Formula	Space group	Case	experimental value	Functional	Result
Ca₅B₃O₉F	Cm, No. 8	at 2 GPa	Ca5B3O9F (Cm): a = 8.129, b = 16.051, c = 3.539 Å (diffraction structure determination, on the paper's own axes)	r²SCAN	lattice constant a 8.078 Å; lattice constant b 15.93 Å; lattice constant c 3.507 Å; density 2.965 g/cm³; mean distance to the nearest neighbour 1.681 Å; shortest distance from F to its first shell of neighbours 2.345 Å
Ba2TlTaO6	Fm-3m	+1.6% uniaxial strain along [001]	-	PBEsol	lowest optical phonon at the zone centre (negative if imaginary) -119.4 cm⁻¹
Sc-Ru-Al compound Sc₂Ru₂Al	Immm, No. 71	on the lattice of Sc2Co2Al	-	r²SCAN	density of states within about 0.2 eV of the Fermi level 0.721 states/eV per atom
Sr₃AsBi	Pmmn, No. 59	-	-	r²SCAN	electron effective mass 0.23 electron masses
RuCuP (ruthenium copper phosphide)	F4̄3m, No. 216	on the lattice of RuPdP	-	LDA	density of states within about 0.2 eV of the Fermi level 0.521 states/eV per atom; mean Fermi velocity 5.946 10⁵ m/s
Ti2IrRh	Fm-3m	-	-	r²SCAN	volume 15 Å³ per atom
RbK₄AuSb₂ (rubidium potassium gold antimonide)	R3̄m, No. 166	-	-	PBEsol	formation energy -0.5 eV per atom
Sr-Pd-Zn compound Sr₂PdZn	R3m, No. 160	-	-	r2SCAN+SOC	calculated band gap 0.0 eV